Calculated properties

BiPTe3 (R3m)
functional: r²SCAN+rVV10
computed smallest direct gap: 0.508 eV

Cu₃CoC₆N₆ (No. 162), on the lattice of CoAg3C6N6
functional: DFT (PBEsol)
computed smallest direct gap: 2.283 eV

TeSe₃O (No. 1)
functional: hybrid DFT (HSE06)
computed smallest direct gap: 1.988 eV

Au₂SrBaS₂H₂ (No. 99)
functional: DFT (r2SCAN)
computed smallest direct gap: 0.805 eV

Mg4Sn3S7 (Imm2), at 2 GPa
functional: hybrid DFT (HSE06)
computed smallest direct gap: 1.044 eV

InZnSbTe (No. 160), on the lattice of ZnInAsTe
functional: DFT (LDA)
computed smallest direct gap: 0.673 eV

Ga₂S₃ (No. 166), at 1.5 GPa
functional: HSE06+D3(BJ)
computed smallest direct gap: 1.397 eV
experiment: Ga2S3 (Cc) at ambient pressure: band gap 3.4 eV

KSrP (P4/nmm)
functional: hybrid DFT (HSE06)
computed smallest direct gap: 1.869 eV
hole eff. mass (directional harmonic avg.): 0.929 mₑ
optical transition energy (median): 4.432 eV

HgBr₂ (No. 36), at 3 GPa
functional: optB88-vdW
computed smallest direct gap: 1.744 eV
experiment: HgBr2 (Cmc21) at ambient pressure: band gap 3.6 eV (diffuse reflectance)

C₂F₆Hg₂O₆S₂ (No. 2), at 1.5 GPa
functional: mBJ
computed smallest direct gap: 4.586 eV

AlGaBAs₃ (No. 8)
functional: HSE03
computed smallest direct gap: 1.553 eV
hole eff. mass (directional harmonic avg.): 0.203 mₑ

InCuTe₂ (No. 31), +3% biaxial strain in the (001) plane, other dimensions held
functional: HISS
computed smallest direct gap: 0.690 eV
strain energy per atom: 15.70 meV per atom
half-trace of the in-plane stress tensor (compression negative): 2.546 GPa
experiment: unstrained InCuTe2 (I-42d): band gap 0.95 eV

Hg₃MgS₂Se₂ (No. 160)
functional: M08-HX
computed smallest direct gap: 2.834 eV

C₆H₃F₃ (No. 15), at 4.5 GPa
functional: HSE12
computed smallest direct gap: 5.699 eV

CSe₂ (No. 64), at 3 GPa
functional: DD-r²SCANH
computed smallest direct gap: 2.509 eV

InFeRuTa (No. 216)
functional: hybrid DFT (HSE06)
computed smallest direct gap: 1.223 eV
G_VRH: 134.8 GPa
Hill Young's modulus EH: 338.3 GPa
elastic stiffness constant C11: 384.9 GPa
elastic stiffness constant C12: 152.2 GPa
elastic stiffness constant C44: 148.8 GPa

Ge₆SnTe₈ (No. 148)
functional: hybrid DFT (HSE06)
computed smallest direct gap: 0.499 eV

HgZn₂Se₂Te (No. 8)
functional: TPSSh
computed smallest direct gap: 1.118 eV

SnGa₂MgN₄ (No. 25)
functional: DD-RSH-CAM
computed smallest direct gap: 1.878 eV

B₄NP₂As (No. 156), at 2.5 GPa
functional: r²SCAN0
computed smallest direct gap: 1.410 eV

AsFCl₂ (No. 8)
functional: PBE0
computed smallest direct gap: 5.544 eV

HgZn₅SSe₅ (No. 146)
functional: M05-2X
computed smallest direct gap: 4.478 eV

double perovskite WCdBa₂O₆
functional: AM05
computed smallest direct gap: 3.340 eV

HfTiS2Se2 (P-3m1)
functional: HSE06+D3(BJ)
remark: doubtful
computed smallest direct gap: 0.342 eV